{"formula": "Cd3Zn3SeSTe4", "sg": "Pm, #6", "case": "1:1 superlattice", "xc": "PET-MAD-S 1.6 (machine-learned potential)", "bulk modulus K [GPa]": 45}
{"formula": "Sc6AsPS4", "sg": "Pmmn, #59", "case": "2:2 superlattice", "xc": "DFT-r2SCAN", "formation energy [eV atom⁻¹]": -1.99}
{"formula": "Cu2C2N2SeS", "sg": "Pm", "case": "1 + 1 superlattice", "xc": "DFT-HSE06", "hole effective mass (harmonic mean over directions) [m₀]": 0.606}
{"formula": "Ba2CrWNi2As4", "sg": "C222, #21", "case": "1:1 superlattice", "xc": "SevenNet-0 (machine-learned potential)", "bulk modulus K [GPa]": 60}
{"formula": "Mg2Cd2SSe3", "sg": "Cm, #8", "xc": "DFT-PBEsol", "average volume per atom [Å3/atom]": 26.2}
{"formula": "Au-Sn compound Au3Sn", "sg": "Imm2, #44", "xc": "LAK", "remark": "doubtful: it includes the strain energy of another functional's geometry", "formation energy [eV atom⁻¹]": 0.11}
{"formula": "UNiP2", "sg": "P4/nmm", "xc": "mTASK", "magnetization M [Bohr magnetons per atom]": 0.39}
{"formula": "BaSrAu2As2", "sg": "P-3m1", "case": "1 + 1 superlattice", "xc": "mBJ", "reflectance R at λ = 589 nm [%]": 41.62, "optical constant n at 589 nm": 4.050, "k at 589 nm": 1.498, "optical constant n at 193 nm": 1.559, "k at 193 nm": 1.567}
{"formula": "wolframite-type InVO4", "sg": "P2/c", "lab value": "InVO4 (Cmcm): volume 13.53 Å³/atom (diffraction)", "xc": "DFT-r2SCAN", "average volume per atom [Å3/atom]": 11.0}
{"formula": "BaSe2Te", "sg": "P-421m, #113", "xc": "DFT-HSE06", "average volume per atom [Å3/atom]": 30.0}
{"formula": "K6OSeS", "sg": "P-3m1, #164", "case": "2:2 superlattice", "xc": "MACE-MPA-0 (machine-learned potential)", "bulk modulus K [GPa]": 21}
{"formula": "Po2Bi2S", "case": "sheet, two layers, parallel, Po over Po", "xc": "r²SCAN+D3(BJ)", "adhesion energy between the two layers [J m⁻²]": 0.228}